Computed values

PET-MAD-S 1.6 (machine-learned potential) gives AgInCuSn in Pm (+2.4% biaxial strain in the (001) plane) a cell volume per atom of 20.3 Å^3/atom.
GGA-PBE gives InN2Sc in No. 166 (+3% [1-100] uniaxial strain) a cell volume per atom of 12.5 Å^3/atom.
r²SCAN gives O3Rb2Sn2 in No. 166 a cell volume per atom of 23.3 Å^3/atom. As measured, it has a volume of 23.07 Å³/atom (diffraction).
GFN1-xTB (tight binding) predicts that BIn4P5 in No. 8 (-1% (001) biaxial strain) has a cell volume per atom of 22.9 Å^3/atom.
GGA-PBE gives InTe2 in No. 164 (+2% (001) biaxial strain) a cell volume per atom of 31.3 Å^3/atom.
rev-vdW-DF2 gives klockmannite CuSe in P63/mmc a cell volume per atom of 20.2 Å^3/atom. Experimentally, CuSe (P63/mmc) has a volume of 19.31 Å³/atom (diffraction).
MACE-MPA-0 (machine-learned potential) predicts that BAlSb2 in R3m (-0.5% biaxial strain in the (0001) plane) has a cell volume per atom of 23.7 Å^3/atom.
r²SCAN gives Sc3InN4 in P21/m (+1.5% uniaxial strain along [100]) a cell volume per atom of 11.9 Å^3/atom.
rigid-ion Morse (force field) predicts that rhombohedral BaTiO3 in R3m (+1.6% uniaxial strain along [0001]) (remark: doubtful) has a cell volume per atom of 13.0 Å^3/atom. As measured, unstrained BaTiO3 (R3m) has a volume of 12.84 Å³/atom (diffraction).
SevenNet-0 (machine-learned potential) gives pre-perovskite O3PbTi in No. 87 a cell volume per atom of 15.4 Å^3/atom. In experiments on it, the volume is 14.65 Å³/atom (293 K, diffraction).
PET-MAD-S 1.6 (machine-learned potential) gives Pb2W in No. 180 a cell volume per atom of 22.2 Å^3/atom.
GGA-PBE gives BNb4O2P in No. 164 a cell volume per atom of 12.8 Å^3/atom.
GGA-PBEsol gives NbO4Ta in No. 65 (P = 5 GPa) a cell volume per atom of 11.5 Å^3/atom.
SevenNet-l3i5+D3(BJ) (machine-learned potential) gives COSSi2 in No. 9 (-0.8% [010] uniaxial strain) a cell volume per atom of 15.6 Å^3/atom.
PET-OMat-S (machine-learned potential) gives C3GeSi3Sn in No. 156 (+0.8% [11-20] uniaxial strain) a cell volume per atom of 14.3 Å^3/atom.
GGA-PBE predicts that CoPtPd2Si4 in Pm (+0.75% uniaxial strain along [001]) has a cell volume per atom of 14.3 Å^3/atom.
MACE-MPA-0 (machine-learned potential) gives Al2NbNi in No. 119 (+1.5% (001) biaxial strain) a cell volume per atom of 15.1 Å^3/atom.
r²SCAN gives Ag2Cu3NiSn2 in No. 160 a cell volume per atom of 15.5 Å^3/atom.
rigid-ion Morse (force field) gives MgO2Zn in No. 166 (-1% (0001) biaxial strain) a cell volume per atom of 9.2 Å^3/atom.
SCAN gives LiS2Sc in No. 166 a cell volume per atom of 17.9 Å^3/atom.
GGA-PBE gives MoN3Ti2 in No. 164 a cell volume per atom of 9.8 Å^3/atom.
DFT-LDA gives AlGaO3 in No. 160 a cell volume per atom of 9.3 Å^3/atom.
GGA-PBEsol gives rock-salt BTi in No. 225 a cell volume per atom of 11.3 Å^3/atom. In the lab, BTi (Pnma) shows a volume of 10.67 Å³/atom (diffraction).
rev-vdW-DF2 predicts that AgAlCs2F6 in No. 225 has a cell volume per atom of 16.8 Å^3/atom.
MEAM (force field) predicts that C4Si in No. 160 (-2% (0001) biaxial strain) has a cell volume per atom of 6.9 Å^3/atom.
MACE-MPA-0 (machine-learned potential) gives rutile (O2Ti) (P = 7.5 GPa) a cell volume per atom of 10.3 Å^3/atom. Measurements on O2Ti (P42/mnm) at ambient pressure find a volume of 10.40 Å³/atom (diffraction).
GGA-PBE predicts that Be2Li2SSi in No. 99 has a cell volume per atom of 13.6 Å^3/atom.
SevenNet-l3i5 (machine-learned potential) gives Al5CoCu in No. 8 a cell volume per atom of 14.3 Å^3/atom.
PBE+D3(BJ) gives Bi2Te3 in No. 166 (-1.5% (0001) biaxial strain) a cell volume per atom of 33.0 Å^3/atom. In the lab, unstrained Bi2Te3 (R-3m) shows a volume of 33.87 Å³/atom (diffraction).
SevenNet-0 (machine-learned potential) predicts that C8Si7Sn in No. 160 has a cell volume per atom of 11.2 Å^3/atom.
GGA-PBEsol gives GaIn3N4 in No. 156 a cell volume per atom of 14.5 Å^3/atom.
GFN1-xTB (tight binding) gives GeSi7 in No. 215 (-3.6% (001) biaxial strain) a cell volume per atom of 21.4 Å^3/atom.